First-principles data

PBEsol run on ordered Ta₀.₅Nb₀.₅Al₃ in C2/m, no. 12 finished: length of lattice vector a = 9.353 Å, b-axis length = 3.828 Å, c-axis length = 7.649 Å
PET-OMat-S (machine-learned potential) run on Na₃InCo₂O₆ in C2/m, no. 12 finished: Voigt–Reuss–Hill shear modulus = 66.46 GPa, modulus of elasticity (Hill average) = 164.9 GPa, highest zone-center phonon frequency of the computed cell = 539.9 cm⁻¹, alloy formation enthalpy from the R3̄m parent compounds NaCoO₂ and NaInO₂ = 58.23 meV atom⁻¹, Poisson's ratio (Voigt–Reuss–Hill average) = 0.241, longitudinal sound velocity vl (polycrystalline) = 6.171 km s⁻¹
PBEsol run on TiNiSi₂ in Pmn2₁, no. 31, (100) surface plane, 7.6 Å film finished: average nearest-neighbor distance = 2.379 Å, film thickness measured between the outermost atomic centers = 5.944 Å, shortest interatomic distance d_min = 2.291 Å
MACE-MPA-0 (machine-learned potential) run on EuCd2As2 in P-3m1 finished: mean atomic volume = 25.5 A^3/atom
PBE run on Ba₂SrZr₃O₉ in P3̄m1, no. 164 finished: alloy formation enthalpy from the Pm3̄m parent compounds BaZrO₃ and SrZrO₃ = 1.693 meV atom⁻¹
PBEsol run on MgBiSbO₆ in P4₂nm, no. 102 finished: bulk modulus B = 151 GPa
r2SCAN run on NaCl-type cesium chloride finished: length of lattice vector a = 7.008 Å; vs experiment: a = 7.11 Å (β (rock salt), above 730 K)
PBEsol run on ordered Si₀.₅Ge₀.₅ in P3m1, no. 156, neutral vacant germanium site (Va_Ge) (site 1 of 6), 36-atom cell, Si-rich (remark: doubtful) finished: formation energy E_f = 3.22 eV
PBEsol run on ZrPtSi2 in Pmc21, (010) surface, 6.9 Å film finished: γ_surf = 2.50 J/m2
r2SCAN run on rocksalt hafnium mononitride, (001) surface plane, 4.5 Å film finished: density of electronic states g(E) within roughly 0.2 eV on either side of the Fermi level = 0.447 states/eV per atom
rVV10 run on Mg₄SnGeSi₂N₈ in P1, no. 1 finished: electron effective mass = 0.29 m_e
PET-OMat-S (machine-learned potential) run on K2NiAs2 in Cmcm finished: mean atomic volume = 27.2 A^3/atom; vs experiment: volume = 26.32 Å³/atom (diffraction)